| compound | symmetry | system | observed | functional | remark | computed band gap [eV] |
|---|---|---|---|---|---|---|
| MgScNi | P4/mmm | (110) surface, 6.7 Å film | - | HSE06 | - | 0.00 |
| Au8Sn(001) slab | I4/mmm | film thickness 6.1 Å | - | HSE06 | - | 0.00 |
| BaZnOS(11-20) slab | P3m1 | film thickness 4.0 Å | bulk BaZnOS (Cmcm): optical gap 3.9 eV (give or take 0.3, at an unstated temperature, by diffuse-reflectance spectroscopy) | HSE06 | - | 3.64 |
| PbHfO3 | R-3 | (11-20) surface, 11.0 Å film | bulk PbHfO3 (perovskite, Pbam): band gap 3.4 eV (optical measurement) | HSE06 | - | 4.54 |
| BaMgCu2 | R-3m | (11-20) surface, 4.5 Å film | - | HSE12s | - | 0.00 |
| Nb2CSe2 | P-3m1 | - | - | vdW-DF-C09 | - | 0.00 |
| ZnTe | P-1 | - | ZnTe (sphalerite, F-43m): band gap 2.25 eV (at Γ) | GW (G0W0@r2SCAN) | - | 2.28 |
| SrHg2In2(100) slab | I4/mmm | film thickness 6.9 Å | - | PBEsol | - | 0.00 |
| As4Te3S3 | Cm | - | - | TPSSh | - | 1.16 |
| In5GaP6(100) slab | C2 | film thickness 18.5 Å | - | HISS | - | 2.11 |
| ZrCoPt2(100) slab | I4/mmm | film thickness 5.8 Å | - | PBEsol | - | 0.00 |
| Mn3Fe(10-11) slab | P6_3/mmc | film thickness 11.5 Å | - | HSE06 | - | 0.00 |
| NbV6Mo2(001) slab | C2/m | film thickness 8.7 Å | - | HSE06 | - | 0.00 |
| Nb3TeI7 | P3m1 | - | - | rVV10 | - | 0.43 |
| TaNbNiSi2 | Cm | - | - | HSE06 | - | 0.00 |
| zincblende CdS | - | - | band gap 2.4 eV (sphalerite) | PBEsol0 | - | 2.69 |
| TaNbMoP3(010) slab | Amm2 | film thickness 9.8 Å | - | r2SCAN+SOC | - | 0.00 |
| Au2AgZn(110) slab | P4/mmm | film thickness 8.3 Å | - | HSE06 | - | 0.00 |
| Ca5Ag4Zn(110) slab | P4/mmm | film thickness 7.8 Å | - | PBEsol | - | 0.00 |
| Na4In4As3P | P1 | - | - | HSE06 | - | 0.77 |
| Ge9C(010) slab | Cm | film thickness 5.8 Å | - | HSE06 | - | 0.00 |
| Ge8Se2TeS5 | Cm | - | - | evGW@r2SCAN | doubtful | 0.39 |
| Ti3Cu(110) slab | P4/mmm | film thickness 6.1 Å | - | HSE06 | - | 0.00 |
| Hf3O(11-20) slab | P6_322 | film thickness 8.3 Å | - | HISS | - | 0.00 |